{"compound": "RbCrSe2", "space_group": "R-3m", "system": "moments aligned ↑↑↓↓", "method": "optPBE-vdW", "largest spin moment on one atom [μB]": 2.939, "energy relative to the parallel start [meV per Cr atom]": 51.57}
{"compound": "V3Se2Te4", "space_group": "P-6m2", "method": "LDA (VWN)", "largest spin moment on one atom [μB]": 0.738}
{"compound": "La2MnZnAs2S2", "space_group": "P-4m2", "system": "(100) plane strained biaxially by +1%, remaining dimensions unchanged", "method": "MVS", "largest spin moment on one atom [μB]": 4.153}
{"compound": "CdLa2MnO6", "space_group": "R-3", "system": "using the MgLa2MnO6 cell parameters", "method": "B3LYP", "largest spin moment on one atom [μB]": 2.576}
{"compound": "RuAg2Cu3", "space_group": "P3m1", "system": "ε_biax = +2.4% in the (0001) plane", "method": "DFT-r2SCAN", "remark": "doubtful", "largest spin moment on one atom [μB]": 1.084}
{"compound": "double perovskite Ba2LuRuO6", "method": "PBEsol+SOC", "largest spin moment on one atom [μB]": 1.824, "largest orbital moment on one atom, in size [μB]": 0.044, "observed": "ordered moment = 2.06 μB (powder, for Ru, neutron diffraction)"}
{"compound": "Fe3N2", "space_group": "R-3c", "system": "120° spin structure", "method": "DFT-HSE06", "largest spin moment on one atom [μB]": 2.727}
{"compound": "CsCrSO6", "space_group": "P312", "system": "parallel spin alignment", "method": "DFT-PBEsol", "largest spin moment on one atom [μB]": 1.013}
{"compound": "Tl3V2CrO6", "space_group": "C2/m", "method": "DFT-r2SCAN", "largest spin moment on one atom [μB]": 2.920}
{"compound": "CrSBr", "space_group": "Pmmn", "method": "r2SCAN+rVV10", "largest spin moment on one atom [μB]": 3.055, "observed": "ordered moment = 3.09 μB (orthorhombic FeOCl-type, for Cr, 1.8 K, neutron powder diffraction)"}
{"compound": "EuRhGe3", "space_group": "I4mm", "method": "DFT-PBEsol", "largest spin moment on one atom [μB]": 6.470}
{"compound": "MnAs2O6", "space_group": "P-31m", "system": "on the lattice of MnSb2O6", "method": "DFT-r2SCAN", "largest spin moment on one atom [μB]": 4.616}